Calculated properties

## C4H14GaN [No. 62]
r2SCAN+rVV10 results
V/N: 9 A^3/atom
experiment: volume = 9.77 Å³/atom (220 K, diffraction)

## YVB4 [P6/mmm]
r2SCAN results
V/N: 10 A^3/atom

## YScMgAl [F-43m]
r2SCAN results
V/N: 23 A^3/atom

## V2ScO6 [No. 8]
r2SCAN+U results
V/N: 13 A^3/atom

## ZrHfAs2 [No. 164]
r2SCAN results
V/N: 20 A^3/atom

## Rb3Np2O5F2 [I4/mmm]
r2SCAN results
V/N: 18 A^3/atom

## CaSiAs2 [No. 15]
r2SCAN results
V/N: 24 A^3/atom

## RuNi6W2 [No. 12]
r2SCAN results
V/N: 12 A^3/atom

## Ca12Sr2Ba5 [No. 2]
r2SCAN results
V/N: 51 A^3/atom

## Y3Pd8In [R3m]
r2SCAN results
V/N: 18 A^3/atom

## Sr3In6Sn5 [Pmmn]
r2SCAN results
V/N: 30 A^3/atom

## CaCu2In2 [C2/m]
r2SCAN results
V/N: 21 A^3/atom

## CaNiGe2Si [I4mm]
r2SCAN results
V/N: 17 A^3/atom

## Sr5Ge3 [No. 140]
r2SCAN results
V/N: 33 A^3/atom
experiment: volume = 32.61 Å³/atom (298 K, diffraction)

## barium monofluoride [No. 70]
r2SCAN results
V/N: 33 A^3/atom

## Dy6IrO12 [R-3]
r2SCAN results
V/N: 13 A^3/atom

## ZrCaCl6 [No. 12]
r2SCAN+rVV10 results
V/N: 27 A^3/atom

## Cs2CaZn3F12 [R-3m]
r2SCAN results
V/N: 16 A^3/atom

## FeSn2O2Cl2 [C2/m]
r2SCAN+U+rVV10 results
V/N: 19 A^3/atom

## CsEu(SeO4)2 [R-3]
r2SCAN results
V/N: 19 A^3/atom

## Ag14AuAl [Amm2]
r2SCAN results
V/N: 17 A^3/atom

## Al2La5 [No. 72]
r2SCAN results
V/N: 31 A^3/atom

## Sn7Fe5 [No. 107]
r2SCAN results
V/N: 20 A^3/atom

## Al5In3Ba2 [No. 115]
r2SCAN results
V/N: 26 A^3/atom